Q: What does DFT-PBEsol give for Li3BrICl in No. 9 (+0.75% biaxial strain in the (100) plane)?
A: The volume is 25 Å³/atom.

Task: estimate the PET-OMat-S (machine-learned potential) result for KLiTlSb in No. 160.
Answer: volume 34 Å³/atom

Task: estimate the DFT-r2SCAN result for ScAgIn in No. 6.
Answer: volume 21 Å³/atom

Task: estimate the DFT-r2SCAN result for MgSc2Sn in No. 123.
Answer: volume 22 Å³/atom

Task: estimate the MACE-MPA-0 (machine-learned potential) result for Ta2AlW6Ti3 in No. 44.
Answer: volume 16 Å³/atom

Task: estimate the DFT-PBEsol result for LuTiGe4 in No. 38 (remark: doubtful: it relaxed to a cell whose proportions differ from the given one's by over 8%).
Answer: volume 17 Å³/atom

Q: What does optB88-vdW give for Li2TlAsI6 in No. 148?
A: The volume is 38 Å³/atom.

Task: estimate the DFT-PBEsol result for calcium carbide (CaC2) in No. 136.
Answer: volume 17 Å³/atom
Experiment gives CaC2 (P-1) a volume of 16.32 Å³/atom (diffraction).

Task: estimate the r2SCAN+D3(BJ)-ATM result for SO2 in P212121.
Answer: volume 17 Å³/atom
As measured, SO2 (Aea2) has a volume of 18.45 Å³/atom (143 K, diffraction).

Task: estimate the r2SCAN+D3(BJ) result for Ag2ZnSiSSe3 in Cm (-1.6% biaxial strain in the (100) plane).
Answer: volume 22 Å³/atom

Task: estimate the SevenNet-l3i5 (machine-learned potential) result for Ag2CdGeTe4 in No. 82.
Answer: volume 34 Å³/atom

Task: estimate the DFT-r2SCAN result for Mg4Au4Al3Ga in No. 215.
Answer: volume 20 Å³/atom